Task: estimate the HSE06@PBE result for HfO2 in Pca21.
Answer: calculated bandgap energy 6.3 eV
Measurements on HfO2 (monoclinic, P21/c) find a band gap of 5.8 eV.

Q: What does DFT (PBEsol) give for Co2NiCu2 in R3m, #160 (-1.5% (0001) biaxial strain)?
A: The a-axis length is 2.432 Å, the c-axis length is 30.76 Å, the mass per unit volume is 9.604 g/cm³, the average nearest-neighbor distance is 2.419 Å, the minimum distance from Cu to its nearest neighbors is 2.432 Å and the longest Cu–neighbour distance in the first coordination sphere is 2.537 Å.

Q: What does DFT (PBEsol) give for aluminum nitride (keeping the GaN lattice)?
A: The average nearest-neighbor distance is 1.942 Å and the average Al-site bond length (4 nearest neighbors) is 1.948 Å.

Task: estimate the PBEsol+U result for CdZnSSe in R3m, #160 (-0.5% (0001) biaxial strain).
Answer: calculated lowest direct bandgap 0.671 eV
In the lab, Cd0.5Zn0.5S0.5Se0.5 (wurtzite, P63mc) shows a band gap of 2.43 eV (film, 300 K, optical transmission).

Task: estimate the r2SCAN+D3(BJ) result for barium acetylide in P6/mmm, #191.
Answer: volume 13 A^3/atom

Task: estimate the GFN1-xTB (tight binding) result for aluminium phosphide in P-6m2, #187.
Answer: volume 18 A^3/atom

Task: estimate the PET-MAD-S 1.6 (machine-learned potential) result for GaAlAs2 in Cm, #8 (+0.8% (100) biaxial strain).
Answer: E(ε) − E(0) 1.458 meV/atom and average in-plane normal stress (+ tensile, − compressive) 1.246 GPa

Q: What does DFT (PBEsol) give for alpha-LiH2N (-4.5% (110) biaxial strain)?
A: The volume is 7 A^3/atom.
In experiments on unstrained LiH2N (I-4), the volume is 8.13 Å³/atom (diffraction).

Task: estimate the DFT (r2SCAN) result for MnCuSb in F-43m (remark: not the ground state).
Answer: net magnetization 1.6 Bohr magnetons per atom

Task: estimate the WC result for Li2MnV3O8 in R3m.
Answer: largest atomic spin magnetic moment 3.640 μB

Task: estimate the HSE06@PBE result for Li6MgF8 in Fm-3m (+2% biaxial strain in the (110) plane, other dimensions held).
Answer: calculated bandgap energy 10.4 eV

Q: What does LAK give for calcite calcium carbonate in R-3c, #167 (under +1.5% shear between [1-100] and [0001])?
A: The E(ε) − E(0) is 0.372 meV/atom and the shear stress τ is 0.623 GPa.

Task: estimate the AM05 result for Ta2NbCrN4 in P3m1 (+1.2% biaxial strain in the (0001) plane) (remark: doubtful).
Answer: electronic DOS in a window of about ±0.2 eV centered on the Fermi energy 0.506 states/eV per atom, E(ε) − E(0) 3.668 meV/atom and average in-plane normal stress (+ tensile, − compressive) 3.913 GPa

Task: estimate the vdW-DF result for CdZn3S3Se in P3m1.
Answer: effective mass of electrons 0.13 m0

Task: estimate the DFT (LDA) result for Al4Sb2AsP in P-42m, #111.
Answer: calculated bandgap energy 0.6 eV

Q: What does PET-MAD-S 1.6 (machine-learned potential) give for ScAl3N4 in Pmm2, #25?
A: The lowest ω_opt(Γ) (< 0 if imaginary) is 194.2 cm^-1.

Task: estimate the rev-vdW-DF2 result for PtGeSb2Te5 in P3m1, #156 (+1.5% (0001) biaxial strain).
Answer: a-axis length 4.223 Å, c-axis length 16.53 Å, mass per unit volume 7.473 g/cm³, average nearest-neighbor distance 2.923 Å, minimum distance from Pt to its nearest neighbors 2.786 Å and longest Pt–neighbour distance in the first coordination sphere 2.797 Å

Q: What does PBE+D3(BJ) give for Mo3VS8 in Pmm2, #25?
A: The longest V–neighbour distance in the first coordination sphere is 2.353 Å.

Q: What does MACE-MPA-0 (machine-learned potential) give for KLaCo2O6 in P4/mmm, #123?
A: The lowest ω_opt(Γ) (< 0 if imaginary) is -205.3 cm^-1.

Task: estimate the GFN1-xTB (tight binding) result for SiC in P63/mmc.
Answer: effective mass of electrons 0.65 m0
Experiment gives SiC (α, wurtzite, P63mc) an electron mass of 0.6 m_e.

Q: What does DFT (PBEsol) give for WTiS4 in Imma, #74?
A: The volume is 18 A^3/atom.

Task: estimate the CHGNet 0.3.0 (machine-learned potential) result for Cr3NiO6 in R3, #146 (remark: not the ground state).
Answer: Hill shear modulus 54.48 GPa, Young's modulus (Voigt–Reuss–Hill average) 144.3 GPa, C11 218.6 GPa, C12 118.0 GPa, C13 103.0 GPa and C33 167.3 GPa

Task: estimate the rev-vdW-DF2 result for HfZrSe3Te in P3m1 (-1% biaxial strain in the (0001) plane).
Answer: calculated bandgap energy 0.0 eV

Task: estimate the rSCAN result for InAlPAs in Pmm2, #25 (under +4.5% shear between [100] and [001]).
Answer: effective mass of electrons 0.30 m0